First-principles data

## C4H6Cl10Si4 (P-1), at 4 GPa
HSE06+D3(BJ) results
conduction-band effective mass: 1.25 m_e

## tantalum vanadium nitride Ta3V3N10 (Amm2), (001) in-plane biaxial strain of +1%
hybrid DFT (HSE06) results
calculated E_g^dir: 1.460 eV

## TaCrIr6 (P4/mmm)
WC results
remark: doubtful: it includes the strain energy of another functional's geometry
E_f: -0.40 eV atom⁻¹

## Be2Si2P3As (Pm), P1 order with 50% unlike pairs
PET-OMat-S+D3(BJ) (machine-learned potential) results
bulk modulus B: 91 GPa

## γ′-TiCo3
DFT-PBEsol results
remark: doubtful
electronic density of states near the Fermi level (within about 0.2 eV): 1.385 states/eV per atom
spin polarization near the Fermi level: -35.98 %

## hafnium mercury carbide Hf2HgC (Cmcm)
DFT-PBEsol results
E_f: -0.73 eV atom⁻¹

## Hf3Ta2WN6 (P3m1)
hybrid DFT (HSE06) results
calculated band gap: 0.00 eV

## AlSF (Amm2)
HSE06+D3 results
atomic volume: 20.0 Å³ per atom

## intermetallic WCoNi2 (I4/mmm)
hybrid DFT (HSE06) results
remark: doubtful: the average over energy may be far from the value at the Fermi level itself, and can even change the other way
electronic density of states near the Fermi level (within about 0.2 eV): 0.453 states/eV per atom

## intermetallic Mg2Y3Sn (P-3m1), lattice fixed to that of Mg2Y3Al
SevenNet-l3i5 (machine-learned potential) results
elastic tensor component C44: 15.68 GPa
isotropic Poisson ratio (VRH): 0.345
polycrystalline longitudinal sound velocity: 4.170 km s⁻¹
transverse elastic wave velocity in the polycrystal: 2.030 km s⁻¹
Debye temperature from elastic constants: 229.6 K

## GaAl5P4As2 (Cm), (001) in-plane biaxial strain of +1%
HSE06@PBE results
calculated band gap: 2.25 eV

## orthorhombic perovskite barium titanium oxide
vdW-DF-C09 results
atomic volume: 12.8 Å³ per atom
lab value: volume 12.85 Å³/atom (diffraction)

## magnesium mercury oxide MgHg7O8 (Cm)
DFT (r2SCAN) results
orientationally averaged effective hole mass (harmonic average): 1.685 m_e

## intermetallic Co6AgRu2Al6 (Fmmm)
DFT-PBEsol results
atomic volume: 12.3 Å³ per atom

## cubic Laves phase NbCr2, at 4.5 GPa
rVV10 results
electronic density of states near the Fermi level (within about 0.2 eV): 1.180 states/eV per atom

## Ga2GeN (P6_3/mmc)
PET-OMat-S (machine-learned potential) results
atomic volume: 14.7 Å³ per atom

## indium(III) arsenide (P6_3/mmc)
MACE-MPA-0 (machine-learned potential) results
Hill-averaged shear modulus G_H: 16.45 GPa
E_VRH: 45.12 GPa
elastic tensor component C11: 76.83 GPa
elastic tensor component C12: 52.45 GPa
elastic tensor component C13: 41.27 GPa
elastic tensor component C33: 101.9 GPa
lab value: InAs (F-43m): shear modulus 30.5 GPa (isotropic average), Young's modulus 76 GPa (polycrystal)

## intermetallic Mg2PdAl (P4/mmm), -3.6% [100] uniaxial strain
DFT-PBEsol results
calculated band gap: 0.00 eV

## barium hafnium lead oxide BaHfPb2O6 (F-43m)
DFT-PBEsol results
atomic volume: 14.7 Å³ per atom

## C7H4Br2O (P21/m)
rVV10 results
conduction-band effective mass: 4.16 m_e

## calcium manganese fluoride CaMnF6 (P312)
PET-OMat-S+D3(BJ) (machine-learned potential) results
lowest zone-center optical phonon frequency (negative if imaginary): 88.82 cm⁻¹

## Sc2MnAgC (P4/mmm)
DFT-PBEsol results
remark: not the ground state
E_f: -0.34 eV atom⁻¹

## NiCr2TiO6 (R3)
hybrid DFT (HSE06) results
E_f: -2.43 eV atom⁻¹

## barium hafnium zirconium arsenide Ba3HfZr2As6 (C2/m)
SevenNet-0 (machine-learned potential) results
atomic volume: 27.5 Å³ per atom

## intermetallic CaZn (Pnma)
HISS results
atomic volume: 27.7 Å³ per atom

## intermetallic RhIrAl (Fmmm)
DFT (r2SCAN) results
electronic density of states near the Fermi level (within about 0.2 eV): 0.538 states/eV per atom

## B6As5Sb (Cm)
GLLB-SC results
remark: doubtful
conduction-band effective mass: 0.30 m_e

## zirconium oxide Zr3O (P6_322), +1% biaxial (0001) strain at constant perpendicular cell length
TASK results
electronic density of states near the Fermi level (within about 0.2 eV): 0.554 states/eV per atom

## C14H24Ge2 (C2/m)
HSE06+D3 results
calculated E_g^dir: 5.814 eV
orientationally averaged effective hole mass (harmonic average): 2.810 m_e

## Sc2BiSbSe6 (Cm)
r²SCAN+D3(BJ) results
conduction-band effective mass: 0.64 m_e

## copper magnesium chloride Cu2MgCl4 (Aem2), at 1.5 GPa
r²SCAN0 results
calculated E_g^dir: 3.950 eV

## intermetallic NbMo7 (P4/mmm)
MACE-MPA-0 (machine-learned potential) results
E_f: -0.05 eV atom⁻¹